Compound, Space group, Method, Calculated electronic band gap [eV], observed
Na2ReO3, "P21/m, monoclinic", HSE06, 2.8, -
ScSbSe3, "P21/m, monoclinic", HSE06, 1.1, -
ordered Cs1.875Na0.125TaI6, "Cm, monoclinic", HSE06, 1.0, -
GeIr2O6, C2/m, HSE06, 1.6, -
Mg4Al6O12Se, I-43m, HSE06, 5.0, -
TcGa31Sb8As24, "R3m, rhombohedral", r²SCANh, 0.9, -
RbBa7W8O32, "P1, triclinic", B3LYP, 1.7, -
LaScSi, "I4/mmm, tetragonal", r²SCAN, 0.0, -
AsO2, "Pnma, orthorhombic", TASK, 5.3, -
Ag4SbSe5, "I4/m, tetragonal", r²SCAN, 0.0, -
Zn2InGaO5, P63/mmc, r²SCAN+rVV10, 1.8, "band gap = 3.16 eV (powder, diffuse reflectance)"
Li2Ga3SbO8, "R-3m, rhombohedral", DD-r²SCANH with spin-orbit coupling, 6.3, -